PtIr5Os2Mo2 in C2/m, No. 12 by r²SCAN → formation energy -0.22 eV/atom
RbKNa2Bi2Si2O13C2 (001) in P2, No. 3, against: Si by HSE06, as a correction to r²SCAN+rVV10 → ionisation energy by HSE06 5.06 eV, electron affinity by HSE06 0.15 eV
MnNiF8 in Imm2, No. 44 by HSE06 → theoretical band gap 2.73 eV
SrY2O4 in Pnma by r²SCAN → volume 14.6 Å³/atom [measured: volume 14.58 Å³/atom (diffraction)]
Ir2ZrHfSb2 (100) in P-4m2, No. 115 by r²SCAN (remark: may be polar) → surface energy 1.78 J/m2
Cu2Si7O15 in P2_1, No. 4 by r²SCAN → volume 12.6 Å³/atom
ordered Mg0.6Hg0.4Se in I-4m2, No. 119 by r²SCAN+rVV10 → formation energy -0.95 eV/atom
BaLaPd2As2O2 in Pmma by r²SCAN → density 6.65 g/cm³, energy above competing phases 51 meV/atom, cohesive energy 5.02 eV/atom, states at Fermi level 0.26 per eV per atom
W2CdCaO8 in I-4, No. 82 by a hybrid's calculation of manganese's light (HSE06 ΔSCF on r²SCAN+U's structure, scaled to measurement) → energy of Mn²⁺'s emission 2.33 eV
La3Sr4Ge13 in Cmcm, No. 63 by r²SCAN → shear modulus 25 GPa, Young's modulus 65 GPa
Cu2Ti5O12 in P-1, (2-10) surface by r²SCAN+U+rVV10 → surface energy 1.07 J/m2
In20Ni11Y4 in C2/m, No. 12 by r²SCAN → bulk modulus 97 GPa
Be2GeSiP4 in I-42m, No. 121, hydrogen at an interstitial site by r²SCAN+rVV10, against HSE06's band edges → formation energy of interstitial H⁺ at the valence-band top 0.95 eV
Be3GeTe5 in P1, No. 1 by r²SCAN+rVV10 → theoretical band gap 0.74 eV
Cd2MgLi3Te3Br3 in Pmn2_1, No. 31 by r²SCAN → volume 30.6 Å³/atom
Sc3Lu3Gd10O24 in P-1, No. 2 by r²SCAN → magnetic moment 0.00 μB/atom
Ac2GaN3 in P21/c by r²SCAN+rVV10 → volume 17.2 Å³/atom
ScSbO4 in P2_1/c, No. 14 by an optimally tuned hybrid (PBE-based) → tuned share of exact exchange at short range 26.8 %, spread of the Wannier function that it's tuned on 0.95 Å²
HgCu2SiSe4 in I-42m, No. 121 by r²SCAN → bulk modulus 67 GPa
AlGaRu in I4mm, No. 107 by r²SCAN → bulk modulus 185 GPa
Hf5Hg4N4 in R-3m, No. 166 by r²SCAN → density 14.25 g/cm³, energy above competing phases 67 meV/atom, cohesive energy 5.21 eV/atom, states at Fermi level 0.45 per eV per atom
MoB2S4 in P-6, No. 174 by HSE06 → theoretical band gap 2.12 eV
AlY4N3 (21-30) in P6_3/mmc, No. 194 by r²SCAN+rVV10 → surface energy 1.61 J/m2
MoMgCa2O6 in P2_1/c, No. 14, neutral vacancy on the oxygen sublattice by r²SCAN (remark: unsure) → change of the net moment by a vacancy 0.00 μB
SbTe2F6 in P-1, No. 2 by r²SCAN+rVV10 → formation energy -2.01 eV/atom
Mg8Zn3O11 in R-3m by HSE06 → magnetic moment 0.00 μB/atom
RaTiO3 in Pbcm, (120) surface by r²SCAN → ionization potential 6.07 eV
Ga18EuB5ON23 in P1, No. 1 by r²SCAN → largest atomic moment 6.52 μB, magnetisation 0.00 T, lead of parallel spins over the best other order -1 meV per magnetic atom
InSeO5H in P2_12_12_1, No. 19 by HSE06+D3 → volume 12.2 Å³/atom
ordered SnTe0.25Se0.75 in P2_13, No. 198 by r²SCAN+rVV10 → magnetic moment 0.00 μB/atom
K6Li5TlBa5Zn6GeF36 in Cm, neutral Zn vacancy by r²SCAN → change of the net moment by a vacancy 0.00 μB
Ni12GaB5 in Immm by r²SCAN → shear modulus 99 GPa, Young's modulus 260 GPa